Calculated properties

[DFT (PBE)] HfZrNbN3 (Imm2), +0.75% biaxial strain in the (100) plane: mean atomic volume = 11.7 Å3/atom
[DFT (PBEsol)] ordered Sn0.2Ge0.4Si0.4 (R3m, No. 160), at 2 GPa: mean atomic volume = 23.4 Å3/atom
[MACE-MPA-0 (machine-learned potential)] beta-ZrSi (Cmcm, No. 63), -0.75% biaxial strain in the (010) plane: mean atomic volume = 17.4 Å3/atom; vs experiment: unstrained ZrSi (Cmcm): volume 17.49 Å³/atom (diffraction)
[PBE+U] SnHf3O8 (Pm-3m, No. 221): mean atomic volume = 11.0 Å3/atom